First-principles data

Calculations on ZrHfSiO6 (P2221) (P2221 order with 100% unlike pairs) with HSE yield a theoretical E$_{gap}$ of 6.3 eV.
Calculations on AlGa$_2$P$_2$As (P3m1) ((0001) biaxial strain, ε$_∥$ = -3.6%, ε$_⊥$ = 0) with GGA-PBE yield a theoretical E$_{gap}$ of 1.0 eV.
With revPBE, we obtain for Li2PbWO6 (P4/m) a theoretical E$_{gap}$ of 0.0 eV.
With PBE+D3(BJ), we obtain for SnW2MoS8 (P3m1) (-1% uniaxial strain along [11-20]) a theoretical E$_{gap}$ of 0.0 eV.
Calculations on NbTaS$_5$ (Imma) (at a pressure of 1.5 GPa) with GGA-PBE yield a theoretical E$_{gap}$ of 0.0 eV.
Calculations on WTiSeTe3 (P3m1) (at 2 GPa) with DFT-LDA yield a theoretical E$_{gap}$ of 0.0 eV.
Calculations on silicon carbide (SiC) (R-3m) (under uniaxial strain of -0.8% in the [11-20] direction) with GLLB-SC yield a theoretical E$_{gap}$ of 0.7 eV. As measured, unstrained SiC (hexagonal, P63mc) has a band gap of 3.0 eV (293 K).
With GGA-PBE, we obtain for ScN (P63mc) (on the lattice of InN) a theoretical E$_{gap}$ of 2.8 eV. In experiments on unstrained ScN (rock salt, Fm-3m), the band gap is 1.2 eV (ARPES).
Calculations on CuInF4 (C2/m) (-1.6% biaxial strain in the (001) plane) with DFT-LDA yield a theoretical E$_{gap}$ of 0.0 eV.
Calculations on HgGa (P2$_1$3) with GGA-PBE yield a theoretical E$_{gap}$ of 0.0 eV.
With LAK, we obtain for Pb$_2$AuZr (P4/nmm) a theoretical E$_{gap}$ of 0.0 eV.
With GGA-PBEsol, we obtain for Pb$_3$S$_2$Se (P-3m1) a theoretical E$_{gap}$ of 0.2 eV.
With rSCAN, we obtain for GaTi$_3$N$_4$ (Pm-3m) (at the lattice parameters of ScTi$_3$N$_4$) a theoretical E$_{gap}$ of 0.0 eV.
With r²SCAN, we obtain for PdCoOSe (R3m) (on the lattice of PdCoOTe) a theoretical E$_{gap}$ of 0.0 eV.
With PBE0@PBE, we obtain for HfSnSi2O8 (I-4m2) a theoretical E$_{gap}$ of 5.5 eV.
With HSE06@PBE, we obtain for germanium dioxide (GeO$_2$) (C2) a theoretical E$_{gap}$ of 5.3 eV. As measured, GeO2 (rutile, P42/mnm) has a band gap of 4.68 eV (10 K, optical absorption).
With HSE06@PBE, we obtain for CsO$_3$Cl (Pmn2$_1$) (biaxially strained by +4.5% in the (100) plane) a theoretical E$_{gap}$ of 7.1 eV.
Calculations on SnSi11 (Cm) with WC yield a theoretical E$_{gap}$ of 0.2 eV.
Calculations on a two-dimensional (2D) nanosheet of gallium(II) sulfide (GaS) with PBE0@PBE yield a theoretical E$_{gap}$ of 3.9 eV.
Calculations on Pd3Ni4 (R-3m) (no spin) with WC yield a theoretical E$_{gap}$ of 0.0 eV.
With GGA-PBE, we obtain for Co$_2$HfTiSi$_2$ (P2$_1$/m) a theoretical E$_{gap}$ of 0.0 eV.
Calculations on Co$_2$CuTe$_4$ (Fd-3m) with GGA-PBEsol yield a theoretical E$_{gap}$ of 0.0 eV.
With PBEsol0, we obtain for orthorhombic LiGeH₃O₃ (Pna2₁, orthorhombic) a theoretical E$_{gap}$ of 5.8 eV.
Calculations on RbCsFCl (P4mm) (under uniaxial strain of +1.5% in the [110] direction) with PBE+D3(BJ) yield a theoretical E$_{gap}$ of 4.7 eV.
With HSE06@PBE, we obtain for a two-dimensional (2D) nanosheet of thallium gallium disulfide (TlGaS$_2$) (biaxial in-plane strain ε = -1%) a theoretical E$_{gap}$ of 2.1 eV.
With GGA-PBEsol, we obtain for a two-dimensional (2D) nanosheet of Nb$_2$PdTe$_6$ (biaxial in-plane strain ε = +1.5%) a theoretical E$_{gap}$ of 0.0 eV.
With GGA-PBE, we obtain for RhPdCoFe (Pmmm) (at the lattice parameters of FeCoPdNi) a theoretical E$_{gap}$ of 0.0 eV.
Calculations on wurtzite cadmium telluride with r2SCAN+SOC yield a theoretical E$_{gap}$ of 0.9 eV. Experimentally, CdTe (P63mc) has a band gap of 1.47 eV (film, UV-Vis absorption).
With r2SCAN+rVV10, we obtain for Ge$_2$C$_3$ (R3m) (biaxially strained by -0.75% in the (0001) plane) a theoretical E$_{gap}$ of 0.0 eV.
Calculations on PdHfSe$_4$ (P2/m) ((100) biaxial strain, ε$_∥$ = +3%, ε$_⊥$ = 0) with GGA-PBE yield a theoretical E$_{gap}$ of 0.0 eV.
Calculations on MgCo6Si4Ge2 (P3m1) (+2% biaxial strain in the (0001) plane) with optB86b-vdW yield a theoretical E$_{gap}$ of 0.0 eV.
Calculations on perovskite SrTaNO2 (I4/mcm) with GGA-PBEsol yield a theoretical E$_{gap}$ of 0.8 eV. Experimentally, SrTaNO2 (I4/mcm) has an optical gap of 2.2 eV (perovskite, diffuse reflectance).